First-principles data

Q: What does optB86b-vdW give for trigonal RuCoVSi<sub>6</sub> in P3m1?
A: The density of states within about 0.2 eV of the Fermi energy is 0.518 states/eV per atom.

Task: estimate the PBE0@PBE result for Ga3Al3NP5 in Cm (+3% uniaxial strain along [010], other dimensions held).
Answer: computed min. direct gap 1.264 eV

In the lab, Sr3Fe2O5Cl2 (I4/mmm) shows an ordered moment of 4.4 μB (for Fe, neutron powder diffraction at low temperature).
Q: What does PBE+D3(BJ) give for tetragonal Sr<sub>3</sub>Fe<sub>2</sub>O<sub>5</sub>Cl<sub>2</sub> in I4/mmm?
A: The density of states within about 0.4 eV of the Fermi energy is 0.338 states/eV per atom, the spin polarization P close to the Fermi level is -25.80 % and the maximum local spin moment is 3.255 μB.

Task: estimate the HSE06 result for cubic ordered K<sub>1.5</sub>Li<sub>0.5</sub>O in Pn-3m (at p = 4 GPa).
Answer: computed min. direct gap 3.246 eV